PBEsol predicts that La substituting for Ba in Ba3P in P-31m (1 in 18) has a ΔE_sub of 0.49 eV.
PBE predicts that aluminum at the lead position (Al_Pb) in cubic Laves phase PbAu₂ (1/8 substitution) (remark: doubtful: it includes the strain energy of another functional's geometry) has a ΔE_sub of 0.76 eV.
MEAM (force field) predicts that the (110) surface of Co3Pd2 in I4/mmm (5.5 Å film) has a surface energy σ of 2.17 J m⁻².
MACE-MPA-0 (machine-learned potential) predicts that cubic GaB₃As₄ in P-43m, No. 215 has an atomic volume of 16.0 A^3/atom.
PBE predicts that ZrTiB4 in Immm has an atomic volume of 9.5 A^3/atom.
PBEsol predicts that neutral oxygen at an interstitial site (Oᵢ) in hexagonal LuCsAsBr in P-6m2, No. 187 (supercell of 32 atoms) has a net μ_spin per cell of 1.999 Bohr magnetons.
PBE predicts that monoclinic Zr₂BiNaO₆ in C2/m, No. 12 has a theoretical electronic band gap of 3.25 eV.
rSCAN gives a (001)-oriented film of SnSc₂O₅ (film thickness ~10 Å, plane indexed on the ordered lattice) an E_vac − E_CBM of 1.83 eV.
PBE predicts that antimony at the tin position (Sb_Sn) (site 1 of 2) in trigonal ordered Sn₀.₅Si₀.₅C in P3m1, No. 156 (1/8 substitution) has a ΔE_sub of 1.63 eV.
MACE-MPA-0 (machine-learned potential) gives α-cristobalite GeO₂ in P4₁2₁2, No. 92 an atomic volume of 16.1 A^3/atom. When GeO2 (P42/mnm) is measured, the volume is 9.26 Å³/atom (diffraction).
r²SCAN+D4 gives beta-GaS a theoretical direct gap Eg,dir of 2.064 eV. Experiment gives GaS (P63/mmc) a smallest direct gap of 2.79 eV (powder, diffuse reflectance).
HSE06@PBE gives C substituting for N (site 8 of 8) in GeSi5N8 in Pm (1 in 16) a theoretical largest spacing between adjacent energy levels near the Fermi level of 2.852 eV, a theoretical energy of the lowest unoccupied state relative to the highest occupied state of 1.994 eV, a net μ_spin per cell of 1 Bohr magnetons and a largest single-site spin moment (m_max) of 0.234 Bohr magnetons.